{"formula": "FeCoPtNi", "sg": "Pmmm, #47", "case": "+4.5% shear, axes [010] and [100]", "xc": "PBEsol", "magnetization M [μ_B/atom]": 1.4, "experiment": "unstrained Fe0.25Co0.25Ni0.25Pt0.25 (alloy, Fm-3m): saturation moment per atom 1.464 μB (magnetization isotherm at 50 K)"}
{"formula": "ZrPtSe4", "sg": "P-3m1, #164", "case": "[11-20] axis strained by -3%, remaining dimensions unchanged", "xc": "PBE+D3(BJ)", "density of states within about 0.2 eV of the Fermi energy [states/eV per atom]": 0.185, "elastic strain energy [meV atom⁻¹]": 8.820, "stress along the uniaxial loading direction (positive for tension) [GPa]": -4.248}
{"formula": "SnGe2Si2", "sg": "Cm, #8", "xc": "SevenNet-0 (machine-learned potential)", "B_0 [GPa]": 57}
{"formula": "Chevrel phase Mo6CaS8", "case": "-1.6% [0001] uniaxial strain", "xc": "GFN1-xTB (tight binding)", "density of states within about 0.4 eV of the Fermi energy [states/eV per atom]": 0.563, "elastic strain energy [meV atom⁻¹]": 2.441, "stress along the uniaxial loading direction (positive for tension) [GPa]": -2.701}